DFT results

Calculations on hexagonal diamond Si (P63/mmc) (at 4 GPa) with DFT-PBEsol yield a theoretical band gap Eg of 0.2 eV. In the lab, Si (4-layer polytype, P63/mmc) at ambient pressure shows a band gap of 1.2 eV (optical transmission). Calculations on beta-SiC (uniaxial ε_[110] = +2%, ε⊥ = 0) with rSCAN yield a theoretical band gap Eg of 1.6 eV. When unstrained SiC (β, sphalerite, F-43m) is measured, the band gap is 2.3 eV (298 K). With HSE06@PBE, we obtain for RbLaO2 (R-3m) (at 5 GPa) a theoretical band gap Eg of 4.8 eV. With HSE06@PBE, we obtain for alpha-MgH2 (P4_2/mnm) a theoretical band gap Eg of 4.8 eV.